| Formula | Space group | System | Theory | Result | expt. |
|---|---|---|---|---|---|
| CoBr₃ (cobalt(III) bromide) | #12 | - | evGW0@r2SCAN | calculated minimum direct band gap 2.853 eV | - |
| CsAlSi (cesium aluminum silicide) | #194 | - | HSE06 hybrid DFT | calculated minimum direct band gap 0.571 eV | - |
| Rh2O3(II)-type indium(III) oxide | - | biaxially strained by -1.5% in the (010) plane | PBE0-1/3 | calculated minimum direct band gap 4.191 eV; E_strained − E_unstrained 5.662 meV atom⁻¹; mean biaxial stress (tension positive) -5.093 GPa | unstrained In2O3 (cubic bixbyite, Ia-3): band gap 2.9 eV |
| pyrochlore lutetium titanate | - | external pressure of 1.5 GPa | optB88-vdW | calculated minimum direct band gap 2.648 eV | - |
| AlB₄P₄Sb | #82 | - | WC | calculated minimum direct band gap 1.646 eV | - |
| CuZnHgBTe₄ | #82 | - | DFT-LDA | calculated minimum direct band gap 0.582 eV | - |
| K₂HfF₄BrCl | #8 | external pressure of 1.5 GPa | rev-vdW-DF2 | calculated minimum direct band gap 5.186 eV | - |
| MgGeZn₂O₄ | #25 | constrained to the MgSnZn₂O₄ lattice | r2SCAN-L | calculated minimum direct band gap 2.327 eV | - |
| Mg₃ZnO₄ (magnesium zinc oxide) | #187 | external pressure of 1.5 GPa | Hartree-Fock | calculated minimum direct band gap 13.04 eV | - |
| BeZn₃Hg₂S₅Se | #8 | - | r2SCAN meta-GGA | calculated minimum direct band gap 1.130 eV | - |
| CdMg₃S₄ (cadmium magnesium sulfide) | #166 | - | HSE06 hybrid DFT | calculated minimum direct band gap 3.308 eV | - |
| CsO₃Cl | #160 | - | HSE06 hybrid DFT | calculated minimum direct band gap 7.311 eV | - |
| Cs₂LiAlCl₆ (cesium lithium aluminum chloride) | #225 | - | GW (G₀W₀@HSE06) | calculated minimum direct band gap 7.052 eV | - |
| M'-yttrium tantalate | - | biaxially strained by +1% in the (100) plane | CAM-B3LYP | calculated minimum direct band gap 9.293 eV | unstrained YTaO4 (C2/c): band gap 5.0 eV (transmittance) |
| BaAg₂TiF₈ (barium silver titanium fluoride) | #10 | external pressure of 8 GPa | HSE06 hybrid DFT | calculated minimum direct band gap 3.549 eV | - |
| GaAl₂BP₄ | #160 | ε_biax = +2.4% in the (0001) plane, all other strains zero | M05-2X | calculated minimum direct band gap 3.776 eV | - |